Compound & Space group & System & measured & Method & Atomic volume [Å3/atom] \\
\hline
In4Al3NAs6 & R3m & +4.5% biaxial strain in the (0001) plane & - & PET-OMAD-S+D3(BJ) (machine-learned potential) & 25 \\
CdGdAsO & P4/nmm & biaxial ε$_∥$ = -0.8%, (001) plane & - & r2SCAN & 19 \\
B2 CoFe & Pm-3m & - & volume 11.66 Å³/atom (diffraction) & r2SCAN & 11 \\
MgPo & F-43m & - & - & LDA & 36 \\
ScBiCl$_6$ & R$\bar{3}$ & - & - & r2SCAN & 27 \\
V2MoSn & Ama2 & - & - & SevenNet-0 (machine-learned potential) & 16 \\
AlCo$_5$IrMo & Amm2 & biaxial ε$_∥$ = -1%, (100) plane & - & MACE-MPA-0 (machine-learned potential) & 12 \\
Hg$_3$SSe$_2$ & P3m1 & - & - & r2SCAN & 29 \\
CuLa$_2$N$_3$ & Immm & biaxial ε$_∥$ = +1.2%, (100) plane & - & r2SCAN & 15 \\
germanium selenide & P6$_3$/mmc & at 2 GPa & GeSe (Pnma) at ambient pressure: volume 22.91 Å³/atom (diffraction) & LDA & 21 \\
In$_9$Ir$_2$Sr & P6/mmm & - & - & r2SCAN & 24 \\
Cd2Zn2Se3Te & C2 & -0.5% biaxial strain in the (001) plane & - & r2SCAN & 27 \\
NiAs-type aluminum arsenide & - & biaxial ε$_∥$ = +2%, (0001) plane & unstrained AlAs (F-43m): volume 22.67 Å³/atom (diffraction) & CHGNet 0.3.0 (machine-learned potential) & 19 \\
Ag$_5$FI$_4$ & I4/mmm & - & - & PBEsol & 26 \\
ZrAl$_2$CaO$_6$ & R32 & - & - & SevenNet-l3i5+D3(BJ) (machine-learned potential) & 10 \\
Rh$_4$P$_4$Se$_3$S & R3 & - & - & PET-OMat-S (machine-learned potential) & 16 \\
BiSn$_3$InAu$_3$ & Pmmm & - & - & r2SCAN & 25 \\
TiW$_4$Nb$_2$Ta & R$\bar{3}$m & - & - & GAM & 17 \\
In$_4$N$_2$AsSb & Pmm2 & - & - & rev-vdW-DF2 & 23 \\
Pt$_2$PdCo$_3$ & Amm2 & - & - & EAM (force field) & 13 \\
AgCu2Al4 & R-3m & at 8 GPa & - & PBEsol & 14 \\
InAg$_7$ & Fmmm & - & - & rMS-RPBEl & 18 \\
Ag$_4$Pd$_4$Mg & I4/mmm & biaxial ε$_∥$ = -3%, (110) plane & - & r2SCAN & 16 \\
Hg2CdSn2S5 & R3m & - & - & SevenNet-0 (machine-learned potential) & 24 \\